Q: What does PBEsol give for tetragonal spinel ZnMn2O4 (ε_[001] = +2.4%, uniaxial) (remark: not the ground state)?
A: The max. atomic spin moment m_s is 3.614 μ_B, the E_strained − E_unstrained is 1.968 meV per atom and the σ (uniaxial, tension positive) is 2.631 GPa.

Q: What does PW91 give for spinel Sc2MnS4?
A: The max. atomic spin moment m_s is 4.187 μ_B.
In the lab, Sc2MnS4 (Fd-3m) shows an ordered moment of 5.27 μB (cubic spinel, single crystal, for Mn, 1.38 K, single-crystal neutron diffraction refinement).